Simulation summary

Formula, Space group, Method, Remark, Result, expt.
SrPdAgGe2, "I-4m2, tetragonal", r²SCAN, -, imaginary part of the dielectric constant due to interband transitions at 3 eV 11; imaginary part of the dielectric constant due to interband transitions at 5 eV 6.1, -
Ti3CrMn4, P4/mmm, r²SCAN, -, bare intraband plasma frequency ħω_p 4.21 eV; unscreened plasma energy (minimum over polarisation directions) 3.45 eV; lowest plasmon frequency 15.75 eV; fraction of incident sunlight absorbed by an opaque specimen 43 %; visible light transmittance of a 10 nm film 30 %; spectral width of the hyperbolic regime 0.00 eV, -
cubic strontium manganese trioxide, -, r2SCAN+U, -, K_0 189 GPa, "SrMnO3 (4-layer polytype, P63/mmc): bulk modulus = 115.6 GPa (powder, synchrotron XRD in diamond anvil cell)"
Hf4SnAsN2, "P-6m2, hexagonal", r²SCAN, -, volume 16.0 Å3/atom, -
BaCaCu, "Cmcm, orthorhombic", r²SCAN, -, EFG V_zz (Ba) -5.06 ×10²¹ V/m²; EFG asymmetry parameter η at the Ba site 0.01; absolute value of the nuclear quadrupole coupling constant of barium 28.9 MHz; highest nuclear quadrupole resonance frequency of barium 14.4 MHz; EFG V_zz (Ca) 1.86 ×10²¹ V/m²; EFG asymmetry parameter η at the Ca site 0.49, -
Sr2InBi2, Cmc21, r2SCAN+rVV10, -, shortest In–Bi distance 3.01 Å; shortest Sr–Bi distance 3.34 Å, -
Rb3La3PuS8, R-3m, r2SCAN+rVV10, -, magnetization M 0.27 μ_B/atom, -
Sc4Rh3Au, "P4/mmm, tetragonal", r²SCAN, -, shortest Sc–Rh distance 2.78 Å; shortest Sc–Au distance 2.93 Å, -
Zr5NiSn3, P63/mcm, r²SCAN, -, 4d orbital population per Zr atom (occupied states) 3.1; Zr 4d-band center vs. E_F (occupied states) -1.72 eV; 3d orbital population per Ni atom (occupied states) 8.8; Ni 3d-band center vs. E_F (occupied states) -2.18 eV; 5s orbital population per Sn atom (occupied states) 1.3; Sn 5s-band center vs. E_F (occupied states) -7.74 eV, -
Fr3RhH6, "Fm-3m, cubic", r²SCAN, -, energy above the ground-state hull 0.0 meV per atom; crystal density 6.44 g/cc; SOC-corrected formation energy -0.343 eV per atom, -
Sc6Rh5Ag, "Immm, orthorhombic", r²SCAN, "metallic, and in good metals electrons carry most of the heat", Pugh's ratio B/G 3.37; longitudinal sound velocity 5.14 km s⁻¹; sound velocity v_T (shear mode) 2.37 km s⁻¹; average sound velocity 2.67 km s⁻¹; Debye temperature θ_D 309 K; glass limit of κ_lat 0.83 W/(m K), -
LaMgCu2Si2, "P-3m1, trigonal", r²SCAN, -, average Bader volume of La 22.5 Å³; average Bader volume of Mg 5.4 Å³; average Bader volume of Cu 17.0 Å³; average Bader volume of Si 22.3 Å³, -
Ta4SiTe4, "Pbam, orthorhombic", r2SCAN+rVV10, -, reflectance at 450 nm 35 %; reflectance at 550 nm 39 %; reflectance at 633 nm 43 %; reflectance at 650 nm 45 %, -
La7Os4C9, "C2/m, monoclinic", r²SCAN, -, second-order elastic constant C11 198 GPa; second-order elastic constant C12 60.1 GPa; second-order elastic constant C13 72.5 GPa; second-order elastic constant C22 215 GPa; second-order elastic constant C23 49.7 GPa; second-order elastic constant C33 204 GPa, -
C5H4NI, "Fdd2, orthorhombic", r2SCAN+rVV10, -, slope of E_g versus pressure -136 meV/GPa; calculated volume deformation potential of the band gap a_V 1.36 eV; calculated slope of the minimum direct gap vs. ln(V/V_0) 1.42 eV; bulk modulus (K) 10.0 GPa, -
FrCdCl3, "Pm-3m, cubic", r2SCAN+rVV10, -, shortest Cd–Cl distance 2.62 Å; shortest Fr–Cl distance 3.71 Å, -